Computed values

With r²SCAN, we obtain for the (001) surface of Fe2GeO5 [Cmcm] (4.7 Å film) a net magnetization of 1.00 Bohr magnetons per atom.

With GGA-PBEsol, we obtain for the (010) surface of MnFe7 [Cmmm] (3.9 Å film) (remark: doubtful) a net magnetization of 2.14 Bohr magnetons per atom.

With TASK, we obtain for Eu2CN2Cl2 [C2/m, no. 12] a net magnetization of 2.00 Bohr magnetons per atom.

Calculations on VTiO4 [Pmc2_1, no. 26] with BEEF-vdW yield a net magnetization of 0.17 Bohr magnetons per atom.

With rev-vdW-DF2, we obtain for a two-dimensional crystal of MnS2 (manganese disulfide) [R-3m, no. 166] (2 layers thick) a net magnetization of 0.92 Bohr magnetons per atom.

With rSCAN, we obtain for TiCuAgF8 [P3m1] a net magnetization of 0.09 Bohr magnetons per atom.

Calculations on the (101) surface plane of Co4Mn [I4/m, no. 87] (8.7 Å thick film) with HSE yield a net magnetization of 2.32 Bohr magnetons per atom.

With HSE12s, we obtain for the (001) surface of Fe2Pd6Ag [C2/m] (7.6 Å film) a net magnetization of 0.92 Bohr magnetons per atom.

Calculations on Fe5Hf [F-43m, no. 216] with GGA-PBEsol yield a net magnetization of 1.67 Bohr magnetons per atom.

Calculations on a sheet of rhombohedral CrCl3 [R-3] (2 layers) with mBEEF yield a net magnetization of 0.75 Bohr magnetons per atom.

With GGA-PBEsol, we obtain for the (110) surface plane of AlCo3 [Fm-3m, no. 225] (4.0 Å thick film) a net magnetization of 1.03 Bohr magnetons per atom.

Calculations on D022 VPt3 [I4/mmm] with optB88-vdW yield a net magnetization of 0.15 Bohr magnetons per atom. In the lab, VPt3 (I4/mmm) shows a saturation moment per atom of 0.025 μB (4.2 K, high-field magnetization to 150 kOe).

Calculations on the (11-20) surface plane of ZnGdPO [R-3m, no. 166] (7.8 Å thick film) with HSE yield a net magnetization of 1.75 Bohr magnetons per atom.

Calculations on the (11-20) surface of SrRuAlO6 [P312] (10.0 Å film) with GGA-PBEsol yield a net magnetization of 0.06 Bohr magnetons per atom.

With HSE, we obtain for a two-dimensional crystal of CrLiBr4 [P2/m, no. 10] (2 layers thick) a net magnetization of 0.50 Bohr magnetons per atom.

Calculations on the (11-20) surface of Gd2CCl [R-3m] (7.3 Å film) with r²SCAN yield a net magnetization of 3.75 Bohr magnetons per atom.

Calculations on the (100) surface of MnIr2Ni6 [P-1] (8.6 Å film) with DFT-LDA (remark: not the ground state) yield a net magnetization of 0.73 Bohr magnetons per atom.

With GGA-PBEsol, we obtain for Zn2AuMn [I-4m2, no. 119] a net magnetization of 0.90 Bohr magnetons per atom.

Calculations on the (100) surface of TaCo2Al5 [I4/mmm] (9.7 Å film) with r2SCAN+rVV10 yield a net magnetization of 0.14 Bohr magnetons per atom.

With GGA-PBEsol, we obtain for the (110) surface of Mn2IrSi [F-43m] (6.1 Å film) (remark: doubtful) a net magnetization of 1.00 Bohr magnetons per atom.

Calculations on the (100) surface plane of MnTiSb [P4/nmm, no. 129] (10.2 Å thick film) with GGA-PBEsol (remark: doubtful) yield a net magnetization of 0.16 Bohr magnetons per atom.

With r2SCAN+rVV10, we obtain for the (11-20) surface plane of Al3Ni2CoRu2 [R3m, no. 160] (8.2 Å thick film) a net magnetization of 0.44 Bohr magnetons per atom.

With mBEEF, we obtain for the (110) surface plane of Al3Ir2Mn [P4/mmm, no. 123] (8.3 Å thick film) a net magnetization of 0.64 Bohr magnetons per atom.

With DFT-LDA, we obtain for a thin film exposing the (0001) face of Co2Fe2Ge (approximately 12 Å thick, indexed in the ordered unit cell, with Mn on the outermost Fe sites) a net magnetization of 1.48 Bohr magnetons per atom.